Relaxed structures from a DFT study of interstitial H in CdTe (F-43m)

They can include metastable forms and reference structures, such as a clean host or a free molecule. Learned potentials proposed many of the starting structures, and made any amorphous part.

A periodic cell (Cd64HTe64, charge +1), relaxed in r2SCAN+rVV10 with forces of up to 0.20 eV/Å left:
129
Lattice="-13.0339 0 13.0339 0 13.0339 13.0339 -13.0339 13.0339 0" pbc="T T T"
Te -4.636 4.649 4.691
Te -8.177 8.172 4.793
Te -14.58 14.576 4.835
Te -11.387 11.385 4.861
H -5.314 5.665 5.862
Cd -13.061 6.538 6.535
Cd -9.774 9.785 6.505
Cd -12.985 12.983 6.533
Cd -6.528 13.056 6.529
Cd -9.769 16.286 6.516
Cd -16.112 16.117 6.58
Cd -6.933 6.926 6.899
Te -11.383 8.138 8.139
Te -14.655 11.386 8.143
Te -8.139 11.392 8.145
Te -17.909 14.638 8.139
Te -11.395 14.652 8.145
Te -14.643 17.913 8.143
Te -8.178 4.823 8.173
Te -4.843 8.185 8.193
Cd -16.298 6.521 9.775
Cd -9.796 6.508 9.801
Cd -13.02 9.769 9.77
Cd -6.518 9.822 9.831
Cd -16.276 13.013 9.78
Cd -9.775 13.024 9.775
Cd -3.267 13.045 9.78
Cd -19.495 16.277 9.797
Cd -13.022 16.274 9.78
Cd -6.527 16.293 9.773
Cd -16.283 19.501 9.801
Cd -9.772 19.544 9.77
Te -11.406 4.868 11.409
Te -14.657 8.142 11.395
Te -8.148 8.141 11.402
Te -17.921 11.396 11.396
Te -11.402 11.395 11.404
Te -4.883 11.431 11.441
Te -21.17 14.659 11.383
Te -14.659 14.651 11.403
Te -8.15 14.657 11.403
Te -17.921 17.917 11.433
Te -11.41 17.92 11.397
Te -14.672 21.175 11.389
Cd -13.011 6.535 13.013
Cd -6.528 6.527 13.048
Cd -16.278 9.786 13.014
Cd -9.777 9.777 13.036
Cd -19.544 13.039 13.017
Cd -13.032 13.024 13.029
Cd -0.002 13.031 13.028
Cd -22.786 16.289 13.023
Cd -16.28 16.275 13.041
Cd -9.802 16.274 13.012
Cd -3.282 16.293 13.032
Cd -13.05 19.545 13.018
Cd -16.297 22.795 13.033
Cd -6.535 13.053 13.057
Te -14.622 4.864 14.629
Te -17.919 8.147 14.643
Te -21.177 11.405 14.64
Te -24.415 14.647 14.639
Te -8.189 17.946 14.634
Te -11.431 21.193 14.638
Te -14.669 24.432 14.649
Te -11.401 8.146 14.667
Te -14.661 11.397 14.663
Te -8.153 11.403 14.671
Te -17.926 14.658 14.658
Te -11.413 14.655 14.663
Te -4.91 14.691 14.701
Te -21.178 17.914 14.664
Te -14.67 17.923 14.658
Te -17.924 21.176 14.667
Cd -16.162 6.615 16.186
Cd -6.707 16.232 16.249
Cd -9.769 6.518 16.288
Cd -19.504 9.83 16.257
Cd -13.028 9.781 16.289
Cd -6.528 9.768 16.291
Cd -22.794 13.035 16.282
Cd -16.281 13.048 16.276
Cd -9.804 13.015 16.287
Cd -3.279 13.008 16.274
Cd -26.021 16.286 16.271
Cd -19.547 16.293 16.29
Cd -13.061 16.278 16.276
Cd -16.3 19.546 16.293
Cd -9.863 19.529 16.264
Cd -13.053 22.81 16.288
Te -17.924 11.437 17.921
Te -11.414 11.398 17.935
Te -21.179 14.661 17.915
Te -14.67 14.661 17.927
Te -24.426 17.912 17.917
Te -17.925 17.916 17.921
Te -11.455 17.924 17.921
Te -21.182 21.172 17.923
Te -14.673 21.179 17.918
Te -17.927 24.425 17.918
Te -14.646 8.157 17.95
Te -8.197 14.632 17.968
Cd -16.289 9.828 19.526
Cd -9.862 16.287 19.539
Cd -19.552 19.547 19.549
Cd -22.809 22.803 19.548
Cd -13.045 13.035 19.552
Cd -16.299 16.297 19.551
Cd -26.034 19.543 19.551
Cd -16.297 22.804 19.552
Cd -19.548 26.039 19.554
Te -14.668 11.409 21.192
Te -17.923 14.666 21.185
Te -11.433 14.655 21.203
Te -21.181 17.915 21.176
Te -14.673 17.92 21.183
Te -24.433 21.177 21.185
Te -17.925 21.173 21.177
Te -21.185 24.427 21.182
Cd -13.033 9.774 22.804
Cd -9.777 13.029 22.804
Cd -13.063 16.297 22.821
Cd -19.55 22.804 22.803
Te -17.928 17.917 24.434
Te -21.184 21.177 24.43
Te -24.443 24.437 24.43
Te -14.677 14.661 24.454
Cd -19.551 19.554 26.044
Cd -22.812 22.811 26.052

A periodic cell (Cd27HTe27, charge -1), relaxed in r2SCAN+rVV10:
55
Lattice="9.7754 0 -9.7754 0 9.7754 -9.7754 9.7754 9.7754 0" pbc="T T T"
Cd 12.949 12.96 -19.413
Te 11.178 11.202 -18.154
Te 14.667 14.685 -17.988
Te 17.885 17.894 -17.723
Cd 12.923 9.907 -16.398
Cd 9.905 12.95 -16.383
Cd 16.233 13.076 -16.303
Cd 13.052 16.243 -16.285
Cd 9.815 6.524 -16.198
Cd 6.522 9.831 -16.188
Te 14.628 11.393 -14.698
Te 11.355 14.669 -14.675
Te 14.664 17.908 -14.65
Te 11.447 8.192 -14.637
Te 8.197 11.453 -14.633
Te 17.915 14.643 -14.649
Cd 13.027 13.068 -13.085
Cd 9.831 3.34 -13.006
Cd 6.531 6.526 -13.018
Cd 13.061 6.586 -12.979
Cd 3.35 9.829 -13.016
Cd 9.794 9.803 -13.001
Cd 16.323 9.852 -12.995
Cd 6.558 13.06 -12.989
Te 11.459 4.916 -11.353
Te 8.158 8.15 -11.387
Te 14.666 8.22 -11.364
Te 11.44 11.428 -11.383
Te 17.914 11.545 -11.409
Te 8.205 14.625 -11.355
Te 14.671 14.648 -11.407
Te 11.578 17.895 -11.435
Te 4.914 11.453 -11.35
Cd 6.545 9.806 -9.751
Cd 6.539 3.34 -9.719
Cd 3.345 6.531 -9.734
Cd 9.8 6.547 -9.745
Cd 13.05 9.829 -9.716
Cd 9.832 13.038 -9.713
Te 8.191 4.915 -8.086
Te 4.91 8.193 -8.099
Te 11.434 8.164 -8.107
Te 8.164 11.427 -8.103
Te 14.697 11.443 -8.093
Te 11.445 14.696 -8.102
Cd 3.314 3.327 -6.459
Cd 6.569 6.589 -6.481
Cd 9.825 9.828 -6.486
Te 8.186 8.213 -4.865
Te 4.94 4.945 -4.83
Te 11.455 11.444 -4.848
Cd 9.756 6.602 -3.164
H 8.147 8.017 -1.586
Cd 9.171 9.148 -0.588
Cd 6.64 6.636 -0.051

A periodic cell (Cd27HTe27, net moment 1 μB), relaxed in HSE06 with forces of up to 0.20 eV/Å left:
55
Lattice="9.7754 0 -9.7754 0 9.7754 -9.7754 9.7754 9.7754 0" pbc="T T T"
Te 11.391 11.444 -17.949
Te 14.659 14.698 -17.938
Te 17.93 17.951 -17.943
Cd 16.297 13.096 -16.294
Te 11.801 7.801 -15.07
Te 14.672 11.446 -14.674
Te 8.127 11.463 -14.69
Te 11.405 14.703 -14.684
Te 17.93 14.71 -14.671
Te 14.663 17.957 -14.678
H 10.596 8.736 -13.922
Cd 13.025 13.084 -13.054
Cd 6.516 6.576 -13.042
Cd 9.627 9.917 -12.908
Te 11.393 4.933 -11.428
Te 8.082 8.174 -11.355
Te 14.67 8.175 -11.427
Te 4.871 11.44 -11.406
Te 17.935 11.422 -11.439
Te 11.416 11.455 -11.409
Te 8.136 14.695 -11.419
Te 14.676 14.676 -11.438
Te 11.41 17.937 -11.43
Cd 6.529 3.283 -9.806
Cd 13.016 3.318 -9.793
Cd 9.77 6.574 -9.785
Cd 16.291 6.564 -9.785
Cd 6.482 9.818 -9.763
Cd 13.026 9.811 -9.8
Cd 9.744 13.042 -9.812
Cd 13.036 16.304 -9.807
Te 8.157 4.903 -8.18
Te 4.905 8.137 -8.19
Te 11.404 8.181 -8.162
Te 8.124 11.438 -8.153
Te 14.683 11.407 -8.184
Te 11.42 14.612 -8.23
Cd 3.354 9.89 -6.631
Cd 13.049 13.047 -6.556
Cd 9.747 16.225 -6.645
Cd 6.527 0.038 -6.522
Cd 9.777 3.31 -6.524
Cd 6.525 6.532 -6.543
Cd 13.038 6.567 -6.534
Cd 9.768 9.82 -6.538
Te 4.94 4.844 -4.93
Te 8.146 8.162 -4.92
Te 11.409 11.427 -4.914
Cd 3.261 0.044 -3.269
Cd 0.014 3.293 -3.288
Cd 6.524 3.275 -3.252
Cd 9.768 6.551 -3.274
Cd 6.529 9.802 -3.291
Cd 3.372 6.45 -3.238
Cd 0.013 0.025 -0.032

A periodic cell (Cd27HTe27, net moment 1 μB), relaxed in HSE06 with forces of up to 0.19 eV/Å left:
55
Lattice="9.7754 0 -9.7754 0 9.7754 -9.7754 9.7754 9.7754 0" pbc="T T T"
Te 11.394 11.444 -17.954
Te 14.667 14.692 -17.945
Te 17.926 17.959 -17.945
Cd 16.307 13.095 -16.3
Te 11.777 7.841 -15.045
Te 14.68 11.446 -14.676
Te 8.107 11.479 -14.702
Te 11.411 14.695 -14.691
Te 17.927 14.71 -14.667
Te 14.661 17.949 -14.683
H 10.544 8.756 -13.895
Cd 13.027 13.074 -13.062
Cd 6.505 6.566 -13.04
Cd 9.557 9.961 -12.86
Te 11.39 4.933 -11.423
Te 14.675 8.181 -11.425
Te 4.875 11.44 -11.413
Te 17.932 11.427 -11.437
Te 11.419 11.458 -11.405
Te 8.143 14.697 -11.423
Te 14.668 14.667 -11.435
Te 11.41 17.939 -11.434
Te 8.059 8.159 -11.334
Cd 6.525 3.283 -9.801
Cd 13.024 3.315 -9.8
Cd 9.767 6.568 -9.776
Cd 16.298 6.563 -9.791
Cd 13.024 9.806 -9.796
Cd 9.761 13.058 -9.805
Cd 13.037 16.309 -9.81
Cd 6.473 9.825 -9.749
Te 8.153 4.898 -8.174
Te 4.895 8.137 -8.18
Te 11.405 8.172 -8.159
Te 8.137 11.438 -8.157
Te 14.671 11.412 -8.183
Te 11.419 14.635 -8.214
Cd 3.27 3.28 -6.55
Cd 3.351 9.893 -6.626
Cd 9.744 16.247 -6.628
Cd 6.515 0.038 -6.528
Cd 9.783 3.306 -6.53
Cd 6.527 6.538 -6.544
Cd 13.046 6.555 -6.542
Cd 9.773 9.816 -6.538
Te 4.924 4.871 -4.929
Te 8.15 8.161 -4.919
Te 11.409 11.428 -4.913
Cd 3.264 0.042 -3.274
Cd 0.014 3.295 -3.286
Cd 6.512 3.298 -3.261
Cd 9.776 6.549 -3.283
Cd 6.535 9.804 -3.29
Cd 3.355 6.471 -3.232
Cd 0.012 0.029 -0.034

A periodic cell (Cd27HTe27, net moment 1 μB), relaxed in DD-RSH-CAM with forces of up to 0.19 eV/Å left:
55
Lattice="9.7754 0 -9.7754 0 9.7754 -9.7754 9.7754 9.7754 0" pbc="T T T"
Te 11.387 11.447 -17.95
Te 14.659 14.697 -17.939
Te 17.929 17.954 -17.942
Cd 16.297 13.098 -16.292
Te 11.808 7.8 -15.076
Te 14.674 11.449 -14.671
Te 8.13 11.462 -14.693
Te 11.406 14.705 -14.684
Te 17.93 14.713 -14.668
Te 14.663 17.958 -14.678
H 10.6 8.714 -13.93
Cd 13.026 13.086 -13.055
Cd 6.516 6.576 -13.042
Cd 6.525 13.048 -13.026
Cd 9.629 9.915 -12.909
Te 11.39 4.935 -11.428
Te 8.083 8.174 -11.354
Te 14.67 8.178 -11.426
Te 4.869 11.441 -11.405
Te 17.936 11.422 -11.44
Te 11.42 11.454 -11.412
Te 8.135 14.698 -11.418
Te 14.677 14.677 -11.437
Te 11.411 17.937 -11.43
Cd 6.53 3.281 -9.806
Cd 13.014 3.319 -9.794
Cd 9.77 6.574 -9.784
Cd 16.29 6.565 -9.784
Cd 6.481 9.818 -9.762
Cd 13.026 9.81 -9.799
Cd 9.742 13.039 -9.814
Cd 13.035 16.303 -9.806
Te 8.156 4.904 -8.18
Te 4.903 8.137 -8.188
Te 11.404 8.182 -8.161
Te 8.123 11.439 -8.152
Te 14.683 11.409 -8.184
Te 11.418 14.611 -8.231
Cd 3.353 9.897 -6.63
Cd 13.049 13.048 -6.556
Cd 9.746 16.226 -6.644
Cd 6.526 0.037 -6.523
Cd 9.777 3.311 -6.525
Cd 6.523 6.531 -6.543
Cd 13.039 6.567 -6.535
Cd 9.768 9.819 -6.538
Te 4.941 4.843 -4.929
Te 8.146 8.162 -4.921
Te 11.41 11.428 -4.914
Cd 3.261 0.043 -3.27
Cd 0.014 3.292 -3.288
Cd 9.768 6.551 -3.275
Cd 6.53 9.801 -3.291
Cd 3.371 6.45 -3.236
Cd 0.012 0.024 -0.033

A periodic cell (Cd27HTe27, net moment 1 μB), relaxed in DD-RSH-CAM:
55
Lattice="9.7754 0 -9.7754 0 9.7754 -9.7754 9.7754 9.7754 0" pbc="T T T"
Te 11.391 11.448 -17.955
Te 14.667 14.693 -17.944
Te 17.925 17.961 -17.944
Cd 16.307 13.096 -16.299
Te 11.791 7.831 -15.058
Te 14.682 11.45 -14.673
Te 8.111 11.476 -14.704
Te 11.41 14.698 -14.689
Te 17.927 14.713 -14.665
Te 14.66 17.951 -14.682
H 10.538 8.749 -13.893
Cd 13.027 13.076 -13.061
Cd 6.504 6.567 -13.04
Cd 9.562 9.952 -12.865
Te 11.388 4.935 -11.423
Te 14.676 8.183 -11.423
Te 4.875 11.442 -11.412
Te 17.933 11.428 -11.437
Te 11.421 11.455 -11.409
Te 8.143 14.698 -11.422
Te 14.668 14.67 -11.434
Te 11.411 17.94 -11.433
Te 8.06 8.159 -11.335
Cd 6.524 3.283 -9.801
Cd 13.022 3.317 -9.8
Cd 9.766 6.568 -9.776
Cd 16.298 6.563 -9.789
Cd 13.024 9.806 -9.795
Cd 9.76 13.054 -9.808
Cd 13.036 16.309 -9.809
Cd 6.472 9.826 -9.749
Te 8.151 4.9 -8.174
Te 4.894 8.138 -8.179
Te 11.405 8.175 -8.159
Te 8.136 11.44 -8.156
Te 14.671 11.413 -8.182
Te 11.419 14.632 -8.216
Cd 3.27 3.279 -6.55
Cd 3.352 9.9 -6.627
Cd 9.742 16.243 -6.632
Cd 6.514 0.037 -6.527
Cd 9.782 3.308 -6.529
Cd 6.526 6.538 -6.543
Cd 13.044 6.556 -6.541
Cd 9.773 9.817 -6.538
Te 4.925 4.868 -4.929
Te 8.15 8.162 -4.92
Te 11.41 11.429 -4.913
Cd 3.264 0.042 -3.273
Cd 0.014 3.294 -3.286
Cd 6.514 3.295 -3.26
Cd 9.775 6.55 -3.281
Cd 6.535 9.804 -3.29
Cd 3.358 6.468 -3.23
Cd 0.012 0.028 -0.035

A periodic cell (Cd27HTe27, charge +1), relaxed in HSE06 with forces of up to 0.17 eV/Å left:
55
Lattice="9.7754 0 -9.7754 0 9.7754 -9.7754 9.7754 9.7754 0" pbc="T T T"
Te 11.402 11.404 -17.966
Te 14.666 14.662 -17.954
Te 17.898 17.957 -17.971
Te 11.658 7.927 -14.921
Te 8.107 11.445 -14.755
Te 14.682 11.415 -14.689
Te 11.402 14.685 -14.685
Te 17.906 14.659 -14.677
Te 14.632 17.928 -14.69
H 10.799 9.022 -13.991
Cd 13.052 13.08 -13.101
Cd 16.25 16.307 -13.091
Cd 9.35 10.231 -12.628
Te 11.404 4.878 -11.413
Te 8.127 8.092 -11.408
Te 14.689 8.187 -11.408
Te 4.91 11.406 -11.442
Te 17.929 11.419 -11.44
Te 11.467 11.458 -11.383
Te 8.151 14.666 -11.437
Te 14.668 14.66 -11.436
Te 11.406 17.932 -11.441
Cd 6.534 3.278 -9.812
Cd 9.821 6.529 -9.76
Cd 6.522 9.79 -9.798
Cd 9.788 13.097 -9.771
Cd 13.033 16.311 -9.837
Cd 13.043 9.768 -9.745
Te 8.161 4.885 -8.178
Te 4.929 8.112 -8.212
Te 8.156 11.417 -8.19
Te 14.667 11.434 -8.177
Te 11.426 14.697 -8.16
Te 11.402 8.161 -8.141
Cd 3.4 9.874 -6.678
Cd 9.824 3.302 -6.557
Cd 13.04 6.517 -6.553
Cd 6.525 13.049 -6.56
Cd 9.646 16.246 -6.624
Cd 6.564 6.535 -6.542
Cd 9.769 9.82 -6.531
Cd 16.236 9.765 -6.549
Cd 13.034 13.048 -6.538
Te 4.898 4.905 -4.937
Te 8.157 8.161 -4.915
Te 11.409 11.423 -4.915
Cd 3.252 0.035 -3.277
Cd 6.504 3.302 -3.295
Cd 9.77 6.545 -3.278
Cd 6.543 9.798 -3.292
Cd 9.788 13.05 -3.289
Cd 3.374 6.446 -3.151
Cd 9.78 9.792 -0.052
Cd 3.282 3.257 -0.029
Cd 6.52 6.518 -0.028

A periodic cell (Cd27HTe27, atomic moments summing to 0.5 μB), relaxed in HSE06 with forces of up to 0.20 eV/Å left:
55
Lattice="9.7754 0 -9.7754 0 9.7754 -9.7754 9.7754 9.7754 0" pbc="T T T"
Te 11.39 11.445 -17.951
Te 14.659 14.697 -17.937
Te 17.929 17.95 -17.942
Cd 16.295 13.095 -16.293
Te 11.8 7.802 -15.071
Te 14.671 11.446 -14.674
Te 8.125 11.463 -14.689
Te 11.409 14.7 -14.684
Te 17.928 14.708 -14.67
Te 14.664 17.956 -14.68
H 10.6 8.726 -13.926
Cd 13.028 13.084 -13.051
Cd 6.519 6.578 -13.042
Cd 9.625 9.92 -12.907
Te 11.394 4.936 -11.428
Te 8.083 8.176 -11.353
Te 14.67 8.177 -11.427
Te 4.87 11.439 -11.404
Te 17.932 11.422 -11.442
Te 11.415 11.457 -11.409
Te 8.136 14.696 -11.418
Te 14.68 14.679 -11.437
Te 11.41 17.937 -11.432
Cd 6.53 3.282 -9.805
Cd 13.016 3.32 -9.793
Cd 9.77 6.575 -9.784
Cd 16.289 6.565 -9.784
Cd 6.483 9.816 -9.762
Cd 13.024 9.812 -9.801
Cd 9.746 13.043 -9.809
Cd 13.035 16.305 -9.81
Te 8.158 4.901 -8.179
Te 4.903 8.136 -8.191
Te 11.406 8.181 -8.162
Te 8.124 11.438 -8.151
Te 14.68 11.408 -8.186
Te 11.421 14.616 -8.23
Cd 3.352 9.891 -6.632
Cd 13.049 13.048 -6.556
Cd 9.746 16.224 -6.642
Cd 6.526 0.039 -6.524
Cd 9.777 3.308 -6.522
Cd 6.526 6.532 -6.546
Cd 13.038 6.565 -6.534
Cd 9.77 9.819 -6.538
Te 4.942 4.845 -4.931
Te 8.147 8.16 -4.921
Te 11.409 11.428 -4.913
Cd 3.263 0.044 -3.272
Cd 0.014 3.295 -3.286
Cd 6.523 3.275 -3.25
Cd 9.769 6.549 -3.276
Cd 6.528 9.801 -3.293
Cd 3.372 6.451 -3.24
Cd 0.01 0.025 -0.032

A periodic cell (Cd27HTe27, charge -1), relaxed in HSE06:
55
Lattice="9.7754 0 -9.7754 0 9.7754 -9.7754 9.7754 9.7754 0" pbc="T T T"
Te 14.757 14.64 -18
Te 11.4 11.458 -17.896
Te 17.913 17.981 -17.909
Cd 9.806 6.593 -16.3
Cd 13.049 9.851 -16.252
Cd 13.478 15.915 -15.832
Te 18 14.64 -14.749
Te 14.642 18.208 -14.656
Te 11.408 8.195 -14.643
Te 8.176 11.44 -14.62
Te 14.656 11.494 -14.648
Te 11.301 14.65 -14.552
H 14.651 14.871 -14.648
Cd 15.826 15.918 -13.47
Cd 9.782 3.323 -13.012
Cd 13.022 6.543 -13.014
Cd 16.263 9.85 -13.038
Cd 9.653 9.682 -12.945
Cd 12.955 13.031 -12.95
Te 7.963 7.923 -11.567
Te 11.377 4.944 -11.371
Te 14.645 8.198 -11.404
Te 11.355 11.293 -11.363
Te 17.903 11.46 -11.396
Te 8.148 14.672 -11.373
Te 11.385 17.98 -11.381
Te 4.902 11.433 -11.346
Te 14.551 14.644 -11.291
Cd 6.58 9.675 -9.875
Cd 9.763 0.076 -9.756
Cd 13.017 3.32 -9.771
Cd 16.308 6.597 -9.803
Cd 9.756 6.721 -9.764
Cd 9.766 12.993 -9.765
Cd 6.513 3.322 -9.74
Cd 3.215 6.589 -9.71
Cd 12.942 9.688 -9.654
Te 8.175 11.282 -8.178
Te 14.619 11.438 -8.178
Te 8.146 4.949 -8.143
Te 4.88 8.194 -8.118
Te 11.37 14.667 -8.146
Te 11.552 7.931 -7.978
Cd 9.876 9.68 -6.578
Cd 6.589 13.012 -6.581
Cd 6.539 0.153 -6.537
Cd 3.238 3.281 -6.505
Cd 9.75 3.325 -6.507
Cd 6.501 6.545 -6.495
Te 4.871 4.896 -4.871
Te 8.121 8.196 -4.878
Te 11.345 11.434 -4.902
Cd 3.206 0.146 -3.206
Cd 6.508 3.283 -3.234
Cd 9.72 6.594 -3.213

A periodic cell (Cd27HTe27, atomic moments summing to 0.5 μB), relaxed in HSE06 with forces of up to 0.30 eV/Å left:
55
Lattice="9.7754 0 -9.7754 0 9.7754 -9.7754 9.7754 9.7754 0" pbc="T T T"
Te 11.393 11.444 -17.954
Te 14.667 14.692 -17.945
Te 17.925 17.959 -17.944
Cd 16.306 13.095 -16.3
Te 11.77 7.848 -15.038
Te 14.681 11.444 -14.678
Te 8.107 11.479 -14.702
Te 11.413 14.694 -14.69
Te 17.925 14.709 -14.666
Te 14.661 17.948 -14.684
H 10.556 8.743 -13.899
Cd 13.03 13.074 -13.063
Cd 6.505 6.567 -13.039
Cd 9.556 9.963 -12.857
Te 11.39 4.934 -11.422
Te 14.674 8.183 -11.425
Te 4.875 11.44 -11.415
Te 17.931 11.426 -11.437
Te 11.421 11.46 -11.405
Te 8.144 14.697 -11.422
Te 14.669 14.668 -11.435
Te 11.41 17.938 -11.435
Te 8.058 8.16 -11.334
Cd 6.525 3.284 -9.801
Cd 13.023 3.315 -9.8
Cd 9.767 6.568 -9.776
Cd 16.298 6.564 -9.791
Cd 13.023 9.807 -9.796
Cd 9.762 13.058 -9.804
Cd 13.037 16.31 -9.812
Cd 6.472 9.826 -9.748
Te 8.154 4.898 -8.173
Te 4.894 8.136 -8.181
Te 11.406 8.172 -8.159
Te 8.137 11.439 -8.155
Te 14.67 11.413 -8.185
Te 11.421 14.636 -8.215
Cd 3.271 3.28 -6.551
Cd 3.35 9.891 -6.626
Cd 9.744 16.246 -6.628
Cd 6.514 0.039 -6.528
Cd 9.784 3.306 -6.529
Cd 6.528 6.538 -6.544
Cd 13.046 6.555 -6.542
Cd 9.773 9.816 -6.538
Te 4.923 4.872 -4.929
Te 8.151 8.16 -4.919
Te 11.409 11.428 -4.913
Cd 3.264 0.041 -3.276
Cd 0.014 3.295 -3.285
Cd 6.512 3.3 -3.261
Cd 9.777 6.548 -3.283
Cd 6.535 9.803 -3.291
Cd 3.354 6.473 -3.232
Cd 0.012 0.028 -0.035

A periodic cell (Cd27HTe27, charge +1), relaxed in DD-RSH-CAM with forces of up to 0.17 eV/Å left:
55
Lattice="9.7754 0 -9.7754 0 9.7754 -9.7754 9.7754 9.7754 0" pbc="T T T"
Te 11.404 11.405 -17.967
Te 14.664 14.663 -17.957
Te 17.898 17.958 -17.972
Te 11.653 7.927 -14.922
Te 8.108 11.446 -14.755
Te 14.683 11.414 -14.691
Te 11.401 14.687 -14.686
Te 17.905 14.659 -14.676
Te 14.631 17.931 -14.689
H 10.8 9.018 -13.997
Cd 13.054 13.081 -13.103
Cd 16.25 16.307 -13.091
Cd 9.352 10.231 -12.625
Te 11.403 4.878 -11.415
Te 8.128 8.09 -11.406
Te 14.691 8.186 -11.405
Te 4.91 11.408 -11.443
Te 17.932 11.419 -11.44
Te 11.471 11.459 -11.38
Te 8.151 14.663 -11.438
Te 14.668 14.661 -11.435
Te 11.405 17.933 -11.44
Cd 9.824 6.527 -9.758
Cd 6.519 9.787 -9.799
Cd 9.791 13.097 -9.769
Cd 16.31 13.051 -9.813
Cd 13.033 16.312 -9.837
Cd 13.046 9.767 -9.742
Te 8.161 4.883 -8.18
Te 4.929 8.11 -8.209
Te 8.154 11.417 -8.193
Te 14.669 11.435 -8.174
Te 11.427 14.7 -8.158
Te 11.403 8.163 -8.138
Cd 3.399 9.873 -6.678
Cd 9.825 3.3 -6.559
Cd 13.041 6.516 -6.553
Cd 6.524 13.05 -6.562
Cd 9.642 16.245 -6.625
Cd 6.565 6.532 -6.541
Cd 9.768 9.822 -6.53
Cd 16.239 9.764 -6.549
Cd 13.033 13.048 -6.539
Te 4.893 4.908 -4.937
Te 8.156 8.162 -4.915
Te 11.411 11.423 -4.914
Cd 3.251 0.034 -3.276
Cd 6.501 3.303 -3.298
Cd 9.769 6.545 -3.277
Cd 6.543 9.799 -3.29
Cd 9.787 13.05 -3.29
Cd 3.371 6.449 -3.15
Cd 9.781 9.792 -0.052
Cd 3.28 3.256 -0.031
Cd 6.522 6.516 -0.028

A periodic cell (Cd27HTe27, atomic moments summing to 0.6 μB), relaxed in DD-RSH-CAM with forces of up to 0.21 eV/Å left:
55
Lattice="9.7754 0 -9.7754 0 9.7754 -9.7754 9.7754 9.7754 0" pbc="T T T"
Te 11.389 11.445 -17.949
Te 14.658 14.696 -17.941
Te 17.931 17.954 -17.944
Cd 16.297 13.098 -16.294
Te 11.805 7.799 -15.077
Te 14.674 11.45 -14.669
Te 8.128 11.463 -14.69
Te 11.406 14.705 -14.684
Te 17.929 14.712 -14.67
Te 14.663 17.959 -14.678
H 10.603 8.71 -13.932
Cd 13.025 13.087 -13.053
Cd 6.514 6.575 -13.045
Cd 9.63 9.917 -12.907
Te 11.391 4.935 -11.429
Te 8.08 8.174 -11.356
Te 14.67 8.177 -11.425
Te 4.869 11.44 -11.407
Te 17.937 11.422 -11.441
Te 11.418 11.457 -11.408
Te 8.135 14.699 -11.417
Te 14.678 14.677 -11.437
Te 11.409 17.936 -11.43
Cd 6.531 3.279 -9.807
Cd 13.014 3.316 -9.795
Cd 9.769 6.576 -9.786
Cd 16.29 6.565 -9.783
Cd 6.479 9.818 -9.763
Cd 13.026 9.811 -9.799
Cd 9.741 13.042 -9.811
Cd 13.036 16.304 -9.808
Te 8.158 4.902 -8.181
Te 4.902 8.137 -8.187
Te 11.404 8.182 -8.16
Te 8.122 11.438 -8.152
Te 14.684 11.407 -8.184
Te 11.42 14.612 -8.232
Cd 3.354 9.896 -6.626
Cd 13.051 13.048 -6.558
Cd 9.745 16.223 -6.647
Cd 6.528 0.036 -6.523
Cd 9.778 3.308 -6.522
Cd 6.524 6.529 -6.546
Cd 13.042 6.565 -6.534
Cd 9.768 9.822 -6.535
Te 4.94 4.845 -4.93
Te 8.145 8.161 -4.921
Te 11.411 11.43 -4.913
Cd 3.259 0.041 -3.269
Cd 0.013 3.294 -3.289
Cd 9.767 6.55 -3.274
Cd 6.529 9.801 -3.289
Cd 6.523 3.276 -3.249
Cd 3.371 6.453 -3.237
Cd 0.014 0.026 -0.033

A periodic cell (Cd27HTe27, charge -1), relaxed in DD-RSH-CAM:
55
Lattice="9.7754 0 -9.7754 0 9.7754 -9.7754 9.7754 9.7754 0" pbc="T T T"
Te 14.755 14.642 -18.007
Te 11.398 11.456 -17.895
Te 17.911 17.982 -17.907
Cd 9.808 6.594 -16.301
Cd 13.05 9.852 -16.251
Cd 13.475 15.92 -15.838
Te 14.657 11.498 -14.65
Te 18.006 14.642 -14.747
Te 14.642 18.211 -14.656
Te 11.408 8.196 -14.641
Te 8.177 11.44 -14.617
Te 11.297 14.655 -14.554
H 14.651 14.861 -14.643
Cd 15.829 15.921 -13.469
Cd 9.781 3.32 -13.011
Cd 13.023 6.542 -13.015
Cd 16.261 9.853 -13.039
Cd 12.958 13.038 -12.953
Cd 9.649 9.678 -12.943
Te 7.955 7.91 -11.575
Te 11.377 4.945 -11.371
Te 14.643 8.2 -11.404
Te 11.357 11.292 -11.365
Te 17.903 11.458 -11.393
Te 8.15 14.673 -11.373
Te 11.385 17.98 -11.381
Te 4.904 11.433 -11.344
Te 14.553 14.648 -11.287
Cd 6.581 9.67 -9.878
Cd 9.763 0.072 -9.754
Cd 13.016 3.316 -9.771
Cd 16.309 6.599 -9.805
Cd 9.756 6.721 -9.765
Cd 9.766 12.992 -9.765
Cd 6.513 3.322 -9.74
Cd 3.216 6.592 -9.711
Cd 12.939 9.685 -9.652
Te 8.174 11.279 -8.178
Te 14.616 11.438 -8.179
Te 8.149 4.95 -8.145
Te 4.881 8.196 -8.117
Te 11.37 14.669 -8.148
Te 11.56 7.919 -7.969
Cd 9.878 9.677 -6.579
Cd 6.589 13.019 -6.582
Cd 6.539 0.155 -6.537
Cd 3.236 3.282 -6.506
Cd 9.75 3.325 -6.505
Cd 6.502 6.546 -6.495
Te 4.871 4.895 -4.872
Te 8.12 8.198 -4.878
Te 11.344 11.434 -4.903
Cd 3.205 0.146 -3.204
Cd 6.509 3.284 -3.232
Cd 9.72 6.597 -3.214
